First-principles data

revPBE run on SiNb2N3 (P-3m1, No. 164) finished: electronic DOS in a window of about ±0.4 eV centered on the Fermi energy = 0.333 states/eV per atom
DFT (PBEsol) run on TlScS2 (P63/mmc, No. 194) finished: a-axis lattice constant = 3.728 Å, lattice parameter c = 14.73 Å, mass density = 5.869 g/cm³, mean NN distance = 2.714 Å, smallest first-neighbour distance of scandium = 2.576 Å, d_max from Sc to its first coordination shell = 2.576 Å; vs measured: a = 3.761, c = 14.942 Å (powder)